We ran PET-MAD-S 1.6 (machine-learned potential) on B2 AgSc (Pm-3m) (at 10 gigapascals) and found that its cell volume per atom is 18.1 Å^3/atom. Measurements on AgSc (Pm-3m) at ambient pressure find a volume of 19.86 Å³/atom (diffraction).
We ran GGA-PBEsol on tetragonal InPt$_{5}$P (P4/mmm) (remark: without LO-TO splitting) and found that its highest optical phonon frequency at Γ is 351 cm-1.